{"formula": "NaAsSe2", "sg": "R-3m", "xc": "hybrid DFT (HSE06)", "calculated band gap [eV]": 1.26, "lab value": "NaAsSe2 (Pc): band gap = 1.75 eV (powder, optical absorption edge)"}
{"formula": "lithium potassium tungstate", "sg": "I-4", "xc": "hybrid DFT (HSE06)", "calculated band gap [eV]": 6.66}
{"formula": "Cd4Zn3S7", "sg": "R3m", "xc": "hybrid DFT (HSE06)", "calculated band gap [eV]": 2.31}
{"formula": "BeHgCd2S4", "sg": "R3m", "xc": "DFT (LDA)", "volume [Å³ per atom]": 21.6}